Simulation summary

* Ga₃Al₃P₄As₂ (space group Pmm2, No. 25), -1% uniaxial strain along [010]: PBE unit-cell parameter a 3.952 Å, lattice parameter b 3.912 Å, lattice parameter c 16.79 Å, calculated density 3.607 g/cm³, avg. NN distance r_NN 2.401 Å, minimum first-shell coordination distance d_min of Ga 2.393 Å
* indium nitride (InN), -1.5% biaxial strain in the (10-10) plane: PBE volume 15.7 A^3/atom [experiment: unstrained InN (P63mc): volume 15.39 Å³/atom (diffraction)]
* YCu4Al8 (space group I4/mmm), +3% biaxial strain in the (001) plane: PBEsol unit-cell parameter a 8.992 Å, lattice parameter c 5.017 Å, calculated density 4.575 g/cm³, avg. NN distance r_NN 2.648 Å, minimum first-shell coordination distance d_min of Y 3.135 Å, maximum first-shell bond length around yttrium 3.418 Å [experiment: unstrained YCu4Al8 (Mn12Th type, I4/mmm): a = 8.748, c = 5.146 Å]
* gallium nitride (GaN): PBE computed smallest direct gap 1.926 eV [experiment: band gap 3.42 eV (wurtzite, 300 K)]